Compound	Symmetry	System	Functional	Remark	Result	measured
Ta7VC4	Pm	-	PET-MAD-S 1.6 (machine-learned potential)	-	E_form -0.68 eV per atom	-
LaAgGe2Al	I-4m2	-	WC	-	electronic density of states near the Fermi level (within about 0.2 eV) 0.367 states/eV per atom	-
Sc₄RuCo	P4/mmm, #123	biaxial ε∥ = +1.5%, (001) plane	DFT (LDA)	-	electronic density of states near the Fermi level (within about 0.2 eV) 0.896 states/eV per atom; largest local magnetic moment (spin contribution) 0.000 μB; electron spin polarization in an energy window around EF -4.62 %	-
HfZrFe₇	Cm, #8	-	SCAN+rVV10	doubtful: it includes the strain energy of another functional's geometry	E_form -0.16 eV per atom	-
Pb₂HgSn₃S₆	C2/m, #12	-	r2SCAN-L	doubtful: it includes the strain energy of another functional's geometry	E_form -0.46 eV per atom	-
C7H4F2Se	P21/m	-	r2SCAN+D3(BJ)-ATM	-	lowest zone-center optical phonon frequency (negative if imaginary) 24.41 cm⁻¹; mean electronic dielectric constant ε∞ 3.529; directionally averaged long-wavelength refractive index 1.879	-
Be2Zn2STe3	Pmm2	at 0.5 GPa	TASK	-	strong-absorption edge at α = 10 × 10⁴ cm⁻¹ 3.943 eV; reflectivity at 589 nm 19.09 %; real refractive index (589 nm) 2.552; absorption index k at 589 nm 0.000; real refractive index (193 nm) 2.818; absorption index k at 193 nm 2.533	-
LaIr₂GaSi	I4mm, #107	-	DFT-PBEsol	-	bulk modulus 149 GPa	-
ordered Hf₀.₂₅Ti₀.₇₅C	Pmmm, #47	-	rev-vdW-DF2	-	electronic density of states near the Fermi level (within about 0.2 eV) 0.279 states/eV per atom	-
WO₃ (tungsten trioxide)	P4̄2₁m, #113	ε_biax = +1.5% in the (110) plane, all other strains zero	DFT-PBEsol	doubtful	hole conductivity effective mass (directional harmonic mean) 1.712 m_0	-
W₂Ru	I4/mmm, #139	-	DFT-r2SCAN	-	average volume per atom 15.4 Å3/atom	-
ordered Ru₃Al₂.₅Ga₁.₅	Pm, #6	-	DFT-r2SCAN	-	average volume per atom 14.8 Å3/atom	-
AlIn	Pmmn	-	PET-OMAD-S (machine-learned potential)	-	average volume per atom 22.4 Å3/atom	-
CrPd₄Au₃	I4/mmm, #139	non-spin-polarized	DFT (LDA)	doubtful: it includes the strain energy of another functional's geometry	energy difference ΔE relative to the ferromagnetically initialised solution 735.6 meV per Cr atom	-
Li₂CaPbCl₆	R3, #146	uniaxial strain ε = -3% along [0001]	DFT-HSE06	-	calculated minimum direct band gap 5.138 eV; strain energy Es 1.895 meV per atom; tension-positive uniaxial stress -0.723 GPa	-
SbB₄N₅	I4̄, #82	-	SevenNet-l3i5 (machine-learned potential)	doubtful: the cell is unstable against strain in DFT	bulk modulus 335 GPa	-
C₁₀H₁₀Cl₄N₂Zn	P2₁/c, #14	-	OFR2	doubtful: it includes the strain energy of another functional's geometry	E_form -0.29 eV per atom	-
Fe₃Ni₅	R3̄m, #166	P = 7.5 GPa	PBEsol+DMFT	-	largest long-lived d-shell local moment in the paramagnetic state 1.899 μB; largest instantaneous d-shell magnetic moment 2.415 μB	-
Fe₃GeTe₂ (FGT)	P6₃/mmc, #194	-	optB88-vdW	-	electronic density of states near the Fermi level (within about 0.4 eV) 0.848 states/eV per atom; electron spin polarization in an energy window around EF -22.78 %; largest local magnetic moment (spin contribution) 2.426 μB	ordered moment = 1.625 μB (for Fe, saturation moment per Fe at 0 K)
Ti₅Ir	C2/m, #12	-	DFT-HSE06	-	E_form -0.38 eV per atom	-
Ti₃Pt₃Ge₂Si	Imm2, #44	biaxial ε∥ = +0.8%, (001) plane	MACE-MPA-0 (machine-learned potential)	-	average volume per atom 17.8 Å3/atom	-
InZrN₂	Fd3̄m, #227	-	DFT-PBEsol	-	electronic density of states near the Fermi level (within about 0.4 eV) 0.369 states/eV per atom; E − E(P4/mmm ordering) 46.14 meV per atom	-
Ag₆PO₅Br	F4̄3m, #216	-	SG4	without LO-TO splitting	top zone-centre optical mode 947 cm⁻¹	-
HfMnCoPt	Pmmm	on the lattice of VMnCoPt	PBEsol+SOC	-	calculated VBM–CBM gap 0.00 eV	-